First-principles data

When orthorhombic CaHfO3 [Pnma] is calculated with DD-r2SCANH with spin-orbit coupling, the DD-r2SCANH minimum direct gap minus fundamental gap is 0.00 eV.
When the (311) surface of HfZrTc2 [Fm-3m] is calculated with r2SCAN+rVV10, the surface formation energy is 2.73 J/m².
We ran r2SCAN meta-GGA on AgCr5S8 [P21/m] and found that its E_f is -0.94 eV/atom.
When HfZr2N4 [Pnma] is calculated with r2SCAN+rVV10, the E_f is -1.87 eV/atom.
We ran r2SCAN meta-GGA on CaWO4 [C2/c] and found that its modulus of elasticity in shear is 48 GPa and its tensile modulus is 123 GPa. As measured, CaWO4 (I41/a) has a Young's modulus of 96 GPa. As measured, CaWO4 (tetragonal, I41/a) has a shear modulus of 37.18 GPa (295 K, Hill average of measured adiabatic single-crystal elastic constants).
When ZnGa2GeN4(120) surface [#31] is calculated with r2SCAN meta-GGA, the surface formation energy is 1.84 J/m².
When Al replacing Hf (AlHf) in HfTaN3 [#62] is calculated with r2SCAN, against HSE06's band edges, the donor ionization energy ΔED from the conduction band edge is 0.45 eV, the ionization energy of the deepest defect level, measured from the nearer band edge is 0.08 eV and the Al acceptor level above the valence band maximum is 0.08 eV.
We ran r2SCAN meta-GGA on Fe4Al3Si [#12] and found that its magnetization M is 0.00 μB/atom.
When Sr2CuSn6 [#38] is calculated with r2SCAN meta-GGA, the E_f is -0.37 eV/atom.
When SrSn2P2 [#166] is calculated with r2SCAN+rVV10, the volumetric mass density is 4.99 g/cm^3, the decomposition energy ΔEd (compound minus competing phases) is -25 meV per atom, the cohesive energy (E_coh) is 3.82 eV/atom and the density of states at the Fermi energy is 0.03 per eV per atom.
We ran r2SCAN+rVV10, against HSE06's band edges on Bi replacing Te (BiTe) in Cd4BeTe5 [#82] and found that its acceptor transition level relative to the valence band maximum is 0.74 eV and its ionization energy of the deepest defect level, measured from the nearer band edge is 0.74 eV.
We ran r2SCAN meta-GGA on tin dissolved at low concentration in Mn3FeSi4 [#146] and found that its enthalpy of solution of Sn substituting for Si is 2.04 eV, its Si-site substitutional solution enthalpy of Sn at solute saturation is 2.04 eV and its volume change per Sn atom substituting for Si is 10.7 Å³.
When the (100) surface of TbAsO4 [I41/amd] is calculated with r2SCAN+rVV10 (remark: 4f levels left out), the semi-local DFT electron affinity (EA) is 3.39 eV and the ionisation energy I at the semilocal level is 8.23 eV.
When Y4Si3 [#220] (compare: mixture) is calculated with RPBE, the volume V from the Hammer–Hansen–Nørskov functional (RPBE) is 24.79 Å^3/atom and the RPBE formation energy is -0.741 eV/atom.
When Ba4Zr3O10 [#139] is calculated with r2SCAN meta-GGA, the calculated bandgap is 3.71 eV.
We ran the study of a defect (r2SCAN, against HSE06's band edges, with one trapped carrier's self-interaction removed) on Ga replacing Ge (GaGe) in K2NiF4-type Ca2GeO4 and found that its defect formation energy (DFE) with EF at the center of the band gap, under defect-favoring growth conditions is -0.64 eV.
When LaSBr [#61] is calculated with r2SCAN meta-GGA, the modulus of elasticity in shear is 20 GPa and the tensile modulus is 52 GPa.
When BaMgO2(10-10) surface [#152] is calculated with r2SCAN meta-GGA, the surface formation energy is 1.05 J/m².
We ran r2SCAN+U on low-temperature clinopyroxene LiVSi2O6 and found that its V/N is 10.3 Å^3/atom. As measured, it has a volume of 10.24 Å³/atom (113 K, diffraction).
When MoN [#194] is calculated with DFT (PBEsol), the magnetization M is 0.00 μB/atom.
We ran r2SCAN meta-GGA on Sn7W8TcO32(110) surface [#5] (remark: perhaps lowered by a distortion) and found that its surface formation energy is 0.42 J/m².
When Cs4MgCl6 [#167] is calculated with r2SCAN+rVV10, the E_f is -2.33 eV/atom.
When BaCdO2 [#62] is calculated with HSE06 hybrid DFT, the HSE06 conduction-band complexity factor is 1, the HSE06 electron effective mass along the lightest direction is 0.33 m_e, the effective mass m* of electrons along the axis of largest mass from the HSE06 hybrid functional is 0.35 m_e, the smallest HSE06 direct gap between the first and second conduction bands near the band edge is 1.46 eV, the assured Fermi surface complexity factor for electrons from HSE06 is 1 and the assured DOS mass md* for electrons from HSE06 is 0.33 m_e.
We ran r2SCAN+rVV10 on Rb2USi4O12 [P-1] and found that its modulus of elasticity in shear is 23 GPa and its tensile modulus is 57 GPa.
We ran RPA, on RPBE's structures on V2ZnC(0001) surface [#194] and found that its CO adsorption energy E_ads calculated within the random-phase approximation (RPA) is -1.95 eV.
When Ag2CdSiTeS3 [#8] is calculated with r2SCAN+rVV10, the volumetric mass density is 5.07 g/cm^3, the decomposition energy ΔEd (compound minus competing phases) is 77 meV per atom and the cohesive energy (E_coh) is 3.45 eV/atom.
When Ti5Si4 [#92] is calculated with r2SCAN meta-GGA, the magnetization M is 0.00 μB/atom.
We ran r2SCAN+rVV10 on a neutral Sn vacancy in HgSnSe [Cmme] and found that its change in total supercell magnetisation on introducing a vacancy is 0.00 μB.
We ran r2SCAN meta-GGA on Ca3Sn [#221] and found that its calculated bandgap is 0.00 eV.
When ZrTiMo(100) surface [#74] is calculated with r2SCAN meta-GGA, the surface formation energy is 2.18 J/m².
When Ga4SnSb2Se [#82] is calculated with r2SCAN+rVV10, the V/N is 27.5 Å^3/atom.
When Ca2Pd3Cu [#166] is calculated with r2SCAN+rVV10, the magnetization M is 0.00 μB/atom.